First-principles data

- ε-TaN in P-62m, (10-10) face, 7.6 Å thick layer: GGA-PBE mean nearest-neighbor separation 2.092 angstrom, film thickness (nucleus to nucleus) 5.627 angstrom, shortest interatomic distance d_min 2.056 angstrom
- SnGeSi2O8 in P3: r2SCAN meta-GGA volume per atom 18.1 Å³/atom
- GeSi7 in R3m, neutral Si vacancy (site 3 of 7), 32-atom cell: rev-vdW-DF2 theoretical HOMO-LUMO energy gap ΔE_HL 0.000 eV
- diamond cubic Si in Fd-3m: DFT-LDA volume per atom 20.0 Å³/atom [experimental value: volume = 20.02 Å³/atom (298 K, diffraction)]
- trigonal Hf3CN2 in P-3m1, Pb_Hf (site 2 of 3), x_Pb = 16.7%: GGA-PBE DOS within ~0.4 eV of E_F 0.190 states/eV per atom
- orthorhombic Hf2CSi in Imm2, (100) face, 6.2 Å thick layer: GGA-PBEsol DOS within ~0.2 eV of E_F 0.669 states/eV per atom
- tetragonal AlRu2Ta in P4/mmm, (110) face, 6.6 Å thick layer: GGA-PBE mean nearest-neighbor separation 2.612 angstrom, film thickness (nucleus to nucleus) 4.621 angstrom, shortest interatomic distance d_min 2.544 angstrom
- t-ZrO2, V_Zr×, supercell of 24 atoms: HSE03 theoretical maximum gap around the Fermi energy 3.201 eV, theoretical HOMO-LUMO energy gap ΔE_HL 1.569 eV, largest local magnetic moment (spin contribution) 0.749 μ_B [experimental value: undoped ZrO2 (tetragonal, P42/nmc): band gap = 5.8 eV]
- hexagonal Ru2Hf2AsP in P-6, Si_As (next to 6 Hf and 3 Ru), 1 of 6 replaced: DFT-LDA ΔE_sub -0.22 eV
- Cr3S4-type Fe3Se4: GGA-PBE volume per atom 16.4 Å³/atom [experimental value: volume = 17.70 Å³/atom (diffraction)]
- Ba2HfNbO6 in P4/mmm, neutral Ba vacancy, 30-atom cell, from the pure elements: SevenNet-l3i5 (machine-learned potential) energy of formation 2.64 eV
- trigonal CdPbSSe in P3m1, (11-20) face, 8.1 Å thick layer: r2SCAN meta-GGA surface energy 0.33 J m-2